Experiment gives EuCdGeS4 (Ama2) a band gap of 2.5 eV (orthorhombic). According to r2SCAN+D3, EuCdGeS4 (Ama2) has a calculated least direct gap of 0.41 eV.
At the r2SCANh level, K2Mn(SO4)2·2H2O (No. 2) shows a calculated least direct gap of 5.55 eV.
At the r2SCANh level, orthorhombic zinc monoantimonide (single point on the r2SCAN geometry) shows a calculated least direct gap of 1.04 eV.
In the lab, SnSe (Pnma) shows a smallest direct gap of 1.3 eV (bulk). At the evGW0 level, orthorhombic stannous selenide (No. 62) (at the r2SCAN+rVV10 geometry) shows a calculated least direct gap of 1.56 eV.
In the lab, CsCuZrS3 (Cmcm) shows a band gap of 1.42 eV (diffuse reflectance). At the HISS level, CsCuZrS3 (Cmcm) (on the r2SCAN structure) shows a calculated least direct gap of 1.89 eV.
At the optB88-vdW level, Na2SO3 (disodium sulfite) (No. 147) shows a calculated least direct gap of 5.20 eV.
According to HSE06, corrected for spin-orbit coupling, PbBi2S4 (Pnma) (remark: it relaxed far from the starting structure) has a calculated least direct gap of 1.23 eV.
At the LC-ωPBE level, FePS3 (C2/m) (on the r2SCAN+rVV10 structure) shows a calculated least direct gap of 7.77 eV.
As measured, InPS4 (I-4) has a band gap of 3.44 eV. At the QSGW level, InPS4 (No. 82) (single point on the r2SCAN geometry) shows a calculated least direct gap of 4.73 eV.
Experimentally, S4Sc2Zn (Fd-3m) has an optical gap of 2.1 eV (at 300 K, by optical measurement). At the r2SCAN meta-GGA level, spinel S4Sc2Zn shows a calculated least direct gap of 0.94 eV.
According to B3LYP, Ba(IO3)2·H2O (No. 15) has a calculated least direct gap of 5.66 eV.
At the HSE06, corrected for spin-orbit coupling level, double perovskite caesium sodium bismuth chloride shows a calculated least direct gap of 4.01 eV.
Experimentally, ZnCo2O4 (Fd-3m) has an optical gap of 2.26 eV (film, optical transmission). According to PBE0, ZnCo2O4 (Fd-3m) has a calculated least direct gap of 4.84 eV.
When AlN (P63mc) is measured, the band gap is 6.2 eV (adamantine, 300 K). At the an optimally tuned hybrid level, wurtzite aluminium nitride (No. 186) (single point on the r2SCAN geometry) shows a calculated least direct gap of 6.48 eV.
Experimentally, Ga2O3 (C2/m) has a smallest direct gap of 4.9 eV (β, ARPES). According to GGA-PBEsol, monoclinic gallium sesquioxide has a calculated least direct gap of 2.24 eV.
According to vdW-DF2, K4Nb2S11 (No. 29) has a calculated least direct gap of 1.39 eV.
At the r2SCAN, corrected for spin-orbit coupling level, B3Ba6BiS12 (No. 14) shows a calculated least direct gap of 2.55 eV.
At the HSE06 hybrid DFT level, ClF6Na3Sn2 (No. 167) shows a calculated least direct gap of 4.59 eV.
Experimentally, BiOCl (P4/nmm) has a smallest direct gap of 3.5 eV (298 K, optical absorption). According to LAK, tetragonal bismuth(III) oxychloride has a calculated least direct gap of 3.56 eV.
When RuP4 (P-1) is measured, the band gap is 0.64 eV (h, triclinic, powder, 400 to 550 K, thermal gap, twice the resistivity activation energy, resistivity vs temperature). According to HSE06 with spin-orbit coupling, beta-ruthenium tetraphosphide (single point on the r2SCAN geometry) has a calculated least direct gap of 2.13 eV.
According to r2SCANh, CsOH (caesium hydroxide) (No. 36) has a calculated least direct gap of 5.39 eV.
At the vdW-DF3-opt2 level, RbClO3 (rubidium chlorate) (No. 160) shows a calculated least direct gap of 4.99 eV.
Experiment gives SrO (Fm-3m) a smallest direct gap of 5.79 eV (NaCl structure, 2 K, at X). According to HSE06 with spin-orbit coupling, rock-salt SrO (Fm-3m) (on the r2SCAN structure) has a calculated least direct gap of 4.85 eV.
According to rVV10, CuSO4 (Pnma) has a calculated least direct gap of 0.61 eV.